DFT results

[MACE-MPA-0 (machine-learned potential)] Sn2C3Si3 (P3m1, #156): volume per atom = 16.3 Å^3/atom
[r2SCAN+rVV10] Ge2Sb2SeTe4 (Cm): volume per atom = 30.1 Å^3/atom
[revPBE] Ag3Zn (Cmmm, #65): volume per atom = 17.7 Å^3/atom
[PET-OMAD-S (machine-learned potential)] SnSi4Ge5 (I-4, #82): volume per atom = 22.4 Å^3/atom
[PET-OMat-S (machine-learned potential)] wurtzite gallium arsenide: volume per atom = 23.8 Å^3/atom [observed: GaAs (F-43m): volume = 22.59 Å³/atom (diffraction)]
[r2SCAN+D3(BJ)] Te (Pm-3m): volume per atom = 31.8 Å^3/atom [observed: Te (P3121): volume = 33.94 Å³/atom (diffraction)]
[rSCAN] Mo6TaTi (P4/mmm, #123), 6 GPa: volume per atom = 15.5 Å^3/atom
[PBE] cuprous oxide (Pn-3m, #224), +2% uniaxial strain parallel to [110]: volume per atom = 13.3 Å^3/atom [observed: unstrained Cu2O (Pn-3m): volume = 12.97 Å³/atom (diffraction)]
[PBEsol] Sn5Ge11 (Pm, #6): volume per atom = 26.4 Å^3/atom
[revPBE] rock-salt LiCl (Fm-3m): volume per atom = 18.0 Å^3/atom [observed: volume = 17.00 Å³/atom (diffraction)]
[PBE] AlN (F-43m), at 3 GPa: volume per atom = 10.5 Å^3/atom [observed: AlN (P63mc) at ambient pressure: volume = 10.43 Å³/atom (diffraction)]
[GFN1-xTB (tight binding)] GaInN2 (P3m1, #156), ordered, space group P3m1, 50% unlike pairs: volume per atom = 15.0 Å^3/atom
[PET-OMAD-S (machine-learned potential)] simple cubic germanium: volume per atom = 18.9 Å^3/atom [observed: Ge (Fd-3m): volume = 22.63 Å³/atom (diffraction)]
[PET-OMat-S (machine-learned potential)] VWCN (P2/m, #10): volume per atom = 9.6 Å^3/atom
[PBE] SnSi3Ge4 (Pmm2, #25), (001)-plane biaxial strain: +2%: volume per atom = 24.4 Å^3/atom
[r2SCAN+D3(BJ)] Ga4Te3Se (P-3m1, #164), ordered, space group P-3m1, 0% unlike pairs: volume per atom = 29.0 Å^3/atom
[GFN1-xTB (tight binding)] Al2Ga2SbAs3 (R3m, #160): volume per atom = 23.9 Å^3/atom
[PET-MAD-S 1.6 (machine-learned potential)] InScN2 (R-3m, #166), +3% uniaxial strain parallel to [1-100]: volume per atom = 12.1 Å^3/atom
[PET-MAD-S 1.6 (machine-learned potential)] Ta2N (I41/amd): volume per atom = 13.4 Å^3/atom
[PBEsol] GeSi2C2Sn (P3m1, #156), (0001)-plane biaxial strain: +1.2%: volume per atom = 15.7 Å^3/atom
[PBE] Al2PAs (Pm, #6), +1.6% uniaxial strain parallel to [010]: volume per atom = 22.3 Å^3/atom
[r²SCAN] ScLuSi2O7 (C2, #5): volume per atom = 12.0 Å^3/atom
[MS2] Mg2CaSb2 (P-3m1, #164), (0001)-plane biaxial strain: +0.75%: volume per atom = 28.7 Å^3/atom [observed: unstrained Mg2CaSb2 (P-3m1): volume = 28.51 Å³/atom (diffraction)]
[PBEsol] L12 Cu3Au, (001)-plane biaxial strain: +1.6%: volume per atom = 13.1 Å^3/atom [observed: unstrained Cu3Au (Pm-3m): volume = 13.08 Å³/atom (diffraction)]
[Stillinger-Weber (force field)] Hg3Cd3S4Se2 (Cm, #8), +1.6% uniaxial strain parallel to [100]: volume per atom = 26.1 Å^3/atom
[PBE] lead antimonate (Fd-3m, #227): volume per atom = 14.5 Å^3/atom [observed: volume = 12.78 Å³/atom (diffraction)]
[PBE+D3] In3Ga2P4As (R3m), at 2 GPa: volume per atom = 24.0 Å^3/atom
[PET-OMat-S (machine-learned potential)] Al2AgPd4Li (R-3m, #166): volume per atom = 14.6 Å^3/atom
[PBEsol] Mg2CrSO8 (Amm2): volume per atom = 11.6 Å^3/atom
[PBEsol] Al2In3As5 (R3m, #160), (0001)-plane biaxial strain: -1%: volume per atom = 25.6 Å^3/atom
[r²SCAN] Pt2ThSi2 (P4/nmm, #129), (001)-plane biaxial strain: -2%: volume per atom = 17.6 Å^3/atom
[PET-OMat-S (machine-learned potential)] FeTi6TeS (P-6, #174): volume per atom = 16.0 Å^3/atom